r2SCAN gives intermetallic Zr₂CrAg (P4mm, #99) a volume of 19.0 Å³/atom. r2SCAN predicts that Y₃MnC₄ (yttrium manganese carbide) (Immm, #71) has a volume of 14.0 Å³/atom. r²SCAN+rVV10 predicts that Cr(NH3)4O(OH)·2H2O (Cm) has a volume of 7.6 Å³/atom. r²SCAN+rVV10 gives Ca₂Bi₂P₃O₁₂Cl (P1, #1) a volume of 14.1 Å³/atom. r2SCAN predicts that Cs5KCd2O4(NO3)2 (P-1) has a volume of 21.1 Å³/atom. r²SCAN+rVV10 gives IrS₂ (iridium sulfide) (Pnma, #62) a volume of 16.6 Å³/atom. In the lab, it shows a volume of 16.54 Å³/atom (diffraction). HSE06+D3 gives PdTe2O5 (C2/c) a volume of 14.3 Å³/atom. r2SCAN predicts that LaF (P21/c) has a volume of 22.6 Å³/atom. r2SCAN gives BaVO₃ (barium vanadium oxide) (P6₃/mmc, #194) a volume of 13.0 Å³/atom. r²SCAN+rVV10 predicts that Te₂SO₃ (P2₁, #4) has a volume of 19.1 Å³/atom. r2SCAN predicts that Ti2NiGe2 (P21/m) has a volume of 14.7 Å³/atom. r2SCAN predicts that ZnWN2 (R3m) has a volume of 9.9 Å³/atom. r2SCAN predicts that FeF₃ (iron fluoride) (P6/mmm, #191) has a volume of 15.4 Å³/atom. As measured, FeF3 (R-3c) has a volume of 12.98 Å³/atom (diffraction). r²SCAN+U gives CsCuMgF₆ (cesium copper magnesium fluoride) (Cm, #8) a volume of 14.7 Å³/atom. r2SCAN gives intermetallic CoPb (P6₃/mmc, #194) a volume of 19.2 Å³/atom. r²SCAN+rVV10 gives Sc3Si4Bi3 (P63/mmc) a volume of 22.6 Å³/atom. r2SCAN predicts that SiO (R-3) has a volume of 14.9 Å³/atom. r²SCAN+rVV10 predicts that FeGeS2 (C222) has a volume of 20.8 Å³/atom. r2SCAN gives ReMnGe₂ (rhenium manganese germanide) (P2₁, #4) a volume of 14.4 Å³/atom. r²SCAN+rVV10 gives CuY₃As₂O₂ (Pnma, #62) a volume of 18.4 Å³/atom. r²SCAN+rVV10 gives ordered GeSe₀.₈S₀.₂ (Cc, #9) a volume of 23.3 Å³/atom. r²SCAN+rVV10 gives ZnGe₂P₂ (C2, #5) a volume of 20.3 Å³/atom. r2SCAN predicts that Sr₄SiSe₂ (C2/m, #12) has a volume of 32.6 Å³/atom. r2SCAN predicts that PdSi3 (Cmc21) has a volume of 17.7 Å³/atom.